Calculated properties

- InGa₂Sb₃ (indium gallium antimonide) (P3m1, no. 156): GGA-PBEsol bulk elastic modulus 48 GPa
- KNaGa₂O₄ (potassium sodium gallium oxide) (P1, no. 1): GGA-PBEsol energy per atom referenced to the C2/m atomic arrangement 1.128 meV per atom
- Sr2HfZrO6 (I4/m), +1.6% biaxial strain in the (001) plane: HSE calculated band-gap energy 5.40 eV
- lanthanum monotelluride (LaTe) (P6₃mc, no. 186): r²SCAN volume per atom 44.7 Å³ per atom; vs experiment: LaTe (Fm-3m): volume = 33.22 Å³/atom (diffraction)
- Li₂TaOsO₆ (lithium tantalum osmium oxide) (R3, no. 146): MACE-MPA-0 (machine-learned potential) (remark: without LO-TO splitting) highest phonon wavenumber at q = 0 (without LO–TO splitting) 821 cm^-1
- Pt5RuGe2Si (Pm), +2% biaxial strain in the (100) plane: GGA-PBE volume per atom 15.6 Å³ per atom
- AlNO₄ (P3₁21, no. 152): MACE-MPA-0+D3(BJ) (machine-learned potential) G_Hill 45.22 GPa, E_VRH 115.7 GPa, C11 126.5 GPa, C12 57.09 GPa, C13 55.36 GPa, C33 218.8 GPa
- Sb₄P₃I₃ (Pm, no. 6), at a pressure of 3 GPa: r²SCAN DOS near EF (about ±0.4 eV) 0.223 states/eV per atom
- SbTe (Fm3̄m, no. 225), NaCl-type starting structure: DFT-LDA volume per atom 30.2 Å³ per atom
- CoSbO3 (P4mm), -0.8% biaxial strain in the (001) plane: rev-vdW-DF2 strain perpendicular to the (001) plane 0.675 %
- KLaSiS₄ (P2₁/m, no. 11), -1.5% axial strain in the [100] direction: MACE-MPA-0 (machine-learned potential) volume per atom 26.7 Å³ per atom
- TaMoO₄ (tantalum molybdenum oxide) (P2₁/c, no. 14): MACE-MPA-0 (machine-learned potential) (remark: without LO-TO splitting) highest phonon wavenumber at q = 0 (without LO–TO splitting) 753 cm^-1
- Cd₈S₃Te₅ (P3m1, no. 156): PBE0@PBE calculated minimum direct energy gap 1.473 eV
- intermetallic LiAg₂ (P6/mmm, no. 191): GGA-PBEsol lowest ω_opt(Γ) (< 0 if imaginary) -57.44 cm^-1
- NbWTa₂S₃Te₃Se₂ (P3m1, no. 156), biaxial ε∥ = -2%, (0001) plane: rVV10 volume per atom 22.5 Å³ per atom
- Mo₄SSeTe₆ (P3m1, no. 156), biaxial ε∥ = +1%, (101̄0) plane: rev-vdW-DF2 c-axis length 27.72 Å, volumetric mass density 7.245 g/cm3, mean distance to the closest neighbouring atom 2.650 Å, minimum first-shell coordination distance d_min of Mo 2.463 Å, distance from molybdenum to the furthest atom in its first coordination sphere 2.740 Å, strain perpendicular to the (101̄0) plane -0.319 %